Within DFT-HSE06, monoclinic strontium monoaluminate (biaxial ε∥ = -1.5%, (010) plane) is found to have a calculated smallest direct gap of 6.137 eV and a median energy of the optical transitions of 13.15 eV. In experiments on unstrained SrAl2O4 (P21), the band gap is 6.5 eV. ordered Cd0.8Zn0.2S (space group I-4m2) (biaxial ε∥ = -2.4%, (001) plane) was studied in DFT-HSE06, where its calculated smallest direct gap equals 2.225 eV and its median energy of the optical transitions equals 7.045 eV. Within HSE06@PBE, calcite-type InBO3 (space group R-3c) is found to have a calculated smallest direct gap of 5.121 eV. Within r²SCANh, HfSn2TiS8 (space group C2/m) (+1.2% biaxial strain in the (001) plane) is found to have a calculated smallest direct gap of 0.947 eV. Within CAM-B3LYP, CaInLaTe3 (space group Cmcm) is found to have a calculated smallest direct gap of 4.787 eV. Within DFT-HSE06, MgBaPH (space group P4/nmm) is found to have a calculated smallest direct gap of 2.321 eV, a shear modulus (Hill average) of 28.55 GPa, a Young's modulus (Hill average) of 69.88 GPa, an elastic constant C11 of 101.5 GPa, an elastic constant C12 of 12.25 GPa and an elastic constant C13 of 26.94 GPa. Within RS-DDH, TlRb2PO4 (space group Imm2) is found to have a calculated smallest direct gap of 6.394 eV and a median energy of the optical transitions of 12.88 eV. TiSe2 (space group P63/mmc) was studied in HSE06+D3(BJ) (remark: doubtful), where its calculated smallest direct gap equals 1.419 eV. In the lab, TiSe2 (P-3c1) shows a band gap of 0.11 eV (film, 2 layers, 10 K, ARPES). Within DD-RSH-CAM, N (elemental nitrogen) (space group C2/m) is found to have a calculated smallest direct gap of 15.52 eV. In the lab, N2 (Pa-3) shows an optical gap of 8.5 eV (film, 6 K, VUV absorption). CaCdPH (space group R-3m) was studied in DFT-r2SCAN, where its calculated smallest direct gap equals 2.138 eV. Al10MgO16 (space group R3m) (-0.8% [1-100] uniaxial strain) was studied in PBE0, where its calculated smallest direct gap equals 7.497 eV. Bi2Ca2Sr2Se (space group I4/mmm) (under 4 GPa pressure) was studied in OFR2, where its calculated smallest direct gap equals 0.956 eV.